Compound & Space group & Case & Method & Volume [Å³/atom] & lab value \\
\hline
defect chalcopyrite CdIn2Se4 & - & - & GGA-PBE & 30.4 & - \\
SiO2 & I-4 & -0.75% biaxial strain in the (110) plane & PET-OMAD-S (machine-learned potential) & 16.0 & unstrained SiO2 (P3221): volume 12.55 Å³/atom (diffraction) \\
TiSiO4 & P-3m1 & at 4 GPa & r²SCAN & 19.5 & - \\
ordered Ge0.5Sn0.5C & R3m & +0.8% uniaxial strain along [0001] & PET-OMat-S (machine-learned potential) & 14.8 & - \\
ZrTa3Nb4N8 & P3m1 & at 12 GPa & GGA-PBE & 10.5 & - \\
La2O3 & P-4m2 & - & GGA-PBEsol & 18.2 & La2O3 (Ia-3): volume 18.62 Å³/atom (diffraction) \\
L12 Cu3Ag & Pm-3m & - & PET-OMat-S (machine-learned potential) & 13.3 & - \\
MnFe3 & Pm-3m & - & r²SCAN & 12.8 & - \\
MgSnZn2O4 & P3m1 & - & GGA-PBE & 13.9 & - \\
MgB2Br8 & P-3m1 & - & PET-OMat-S+D3(BJ) (machine-learned potential) & 30.1 & - \\
ordered LiTa0.5Nb0.5S3 & P4/m & at 6 GPa & GGA-PBE & 18.5 & - \\
NiHfF6 & Fm-3m & - & PBE+U & 16.5 & - \\